First-principles data

tetragonal ZrO2, uniaxially strained by -1.6% along [100] by PBEsol (remark: without LO-TO splitting) -> highest Γ-point phonon frequency 649 cm-1 [experiment: unstrained ZrO2 (tetragonal, P42/nmc): highest zone-centre phonon = 648 cm⁻¹ (powder, Raman spectroscopy)]